With PBE+rVV10L, we obtain for a 2H-silicon carbide(10$\bar{1}$0) slab (P6$_3$mc) (d$_{slab}$ = 13.4 Å, hydrogen termination) (remark: doubtful: it includes the strain energy of another functional's geometry) an E$_{surf}$ with the bulk solid and H$_2$ molecules as reference states of 0.158 J m-2.

Experimentally, SnSSe (alloy, P-3m1) has a band gap of 1.59 eV (nanostructure, diffuse reflectance). Calculations on a two-dimensional structure of monoclinic SnSSe (C2/m) (3-layer stack) with PBE+D3(BJ) yield a calculated band gap E$_g$ of 0.91 eV.

Calculations on Si substituting for P (site 2 of 4) in B2Al3P4As (R3m) (1 in 16) with r2SCAN yield an a of 3.620 Å, a cell length c of 46.02 Å, a ⟨d⟩ from the doped site to its 4 NNs of 2.239 Å and a volumetric strain based on volume per atom of -0.162 %.

Calculations on a rhombohedral Pb$_5$S$_3$Se$_2$(11$\bar{2}$0) slab (R$\bar{3}$m) (film 4.2 angstroms in thickness) with LDA yield a CBM depth below vacuum of 3.52 eV.

With PBEsol, we obtain for Au substituting for Ag in Ag (Fm-3m) (1 in 27) a substitution energy E$_{sub}$ of -0.20 eV.

With rev-vdW-DF2, we obtain for a δ-tungsten mononitride(11$\bar{2}$0) slab (P$\bar{6}$m2) (film 7.1 angstroms in thickness) (remark: doubtful: it includes the strain energy of another functional's geometry) a surface energy per unit area of 2.18 J m-2.

With PBE, we obtain for the (11-20) surface of delta-AuSn (P63/mmc) (6.5 Å film) an E$_{vac}$ − E$_F$ of 4.22 eV.

With MACE-MPA-0+D3(BJ) (machine-learned potential), we obtain for neutral Hf on the Sr site in tetragonal Sr$_2$HfSnO$_6$ (I4/m) (vs. pure elements, 30 atoms/cell) an E$_f$ of 3.42 eV.

With Stillinger-Weber (force field), we obtain for monoclinic Cd$_3$HgTeS$_3$ (Cm) an isotropic aggregate V$_S$ of 2.260 km/s and a Debye temperature (elastic) of 249.9 K.

Calculations on tetragonal Si$_5$GeC$_2$ (P$\bar{4}$2m) with PBEsol yield an average DOS within approximately ±0.4 eV of the Fermi level of 0.173 states/eV per atom.

With PBEsol, we obtain for rhombohedral KNaPd$_4$O$_6$ (R3m) (remark: doubtful: it includes the strain energy of another functional's geometry) a formation energy per atom of -0.79 eV per atom.

With revPBE, we obtain for orthorhombic Ta$_3$W$_2$C$_5$ (Immm) a formation energy per atom of -0.32 eV per atom.